Simulation summary

* Zn2SiO4 (space group I-42m, tetragonal): rigid-ion Morse (force field) G_VRH 28.71 GPa, VRH Young's modulus 79.36 GPa, elastic stiffness constant C11 130.7 GPa, elastic stiffness constant C12 96.73 GPa, elastic stiffness constant C13 107.0 GPa, elastic stiffness constant C33 130.8 GPa
* TaCrMn (space group Imma): LDA N(E) within ~0.2 eV of EF 1.487 states/eV per atom, spin polarization near EF 9.41 %, largest local magnetic moment (spin contribution) 0.615 μB
* 2H-WSe2 (space group P63/mmc, hexagonal), ε_[11-20] = -3%, uniaxial: PET-OMAD-S+D3(BJ) (machine-learned potential) strain-induced change in total energy 11.25 meV per atom, uniaxial stress σ (positive in tension) -6.470 GPa
* ZrSnSi2CGe3 (space group Cm, monoclinic): r²SCAN ΔHf 0.18 eV/atom
* BaBi2O4 (space group C2/m, monoclinic): HSE06+D3(BJ) average volume per atom 18.2 Å^3/atom
* α-Sn (space group Fd-3m, cubic), ε_[001] = +0.8%, uniaxial: PBEsol calculated electronic band gap 0.00 eV; vs lab value: unstrained Sn (α (gray tin), Fd-3m): band gap 0.0 eV (zero-gap)
* CaZr2Ir2 (space group I4/mmm, tetragonal), -1.5% biaxial strain parallel to (001): PET-OMAD-S (machine-learned potential) (remark: without LO-TO splitting) highest-frequency Γ mode without LO–TO splitting 246 1/cm
* Pt4Au (space group C2/m, monoclinic): HSE06 calculated electronic band gap 0.00 eV
* FeB (space group P-6m2, hexagonal): SCAN N(E) within ~0.2 eV of EF 0.395 states/eV per atom, Fermi-surface average of vF 3.990 10⁵ m/s
* SeOCl2 (space group P21/m, monoclinic): rVV10 average volume per atom 23.8 Å^3/atom
* InGaAsSb (space group P4mm), -0.75% biaxial strain in the (001) plane: HSE06 N(E) within ~0.2 eV of EF 0.326 states/eV per atom, Fermi-surface average of vF 8.972 10⁵ m/s, strain-induced change in total energy 0.714 meV per atom, avg. in-plane stress (+ = tension) -0.721 GPa
* InAl4N2P3 (space group R3m, rhombohedral), +1% biaxial strain parallel to (10-10): r²SCAN lowest ω_opt(Γ) (< 0 if imaginary) 61.48 1/cm
* InGaV2O8 (space group C2/m, monoclinic): r²SCAN average volume per atom 12.5 Å^3/atom
* MgYAlSn2 (space group P3m1, trigonal), lattice parameters set to MgYAlGe2 values: PBEsol (remark: without LO-TO splitting) highest-frequency Γ mode without LO–TO splitting 323 1/cm
* SiC (space group P3m1, trigonal), ε_[11-20] = +3%, uniaxial: r²SCAN (remark: without LO-TO splitting) highest-frequency Γ mode without LO–TO splitting 934 1/cm; vs lab value: unstrained SiC (3-layer polytype, F-43m): highest zone-centre phonon 795 cm⁻¹ (Raman)
* InGaSSe (space group P63mc, hexagonal), [1-100], [0001] shear strain component = +1.5%: r2SCAN+D3(BJ) calculated minimum direct energy gap 1.103 eV
* Ti3Mo5 (space group Im-3m, cubic): PBEsol N(E) within ~0.2 eV of EF 1.266 states/eV per atom, G_VRH 27.68 GPa, VRH Young's modulus 79.54 GPa, elastic stiffness constant C11 293.6 GPa, elastic stiffness constant C12 167.8 GPa, elastic stiffness constant C44 14.79 GPa
* SrPb5Te6 (space group C2/m), +3% biaxial strain in the (010) plane: r²SCAN average volume per atom 36.8 Å^3/atom
* Ti3PtSe8 (space group P-3m1): HSE06+D3(BJ) average volume per atom 20.4 Å^3/atom
* LuScCu2O2Te2 (space group P4mm, tetragonal): PBEsol ΔHf -1.76 eV/atom
* TiRhAl2 (space group P-6m2, hexagonal): LDA (VWN) N(E) within ~0.2 eV of EF 0.829 states/eV per atom, Fermi-surface average of vF 3.309 10⁵ m/s
* HfTi2Ru3Fe3Ge3 (space group Imm2, orthorhombic): HSE06 calculated electronic band gap 1.38 eV
* YAu2Sn (space group I4/mmm, tetragonal): r2SCAN+SOC ΔHf -0.71 eV/atom
* NiNbTe (space group P3m1, trigonal), lattice parameters set to NiSbTe values: BEEF-vdW lowest ω_opt(Γ) (< 0 if imaginary) 126.7 1/cm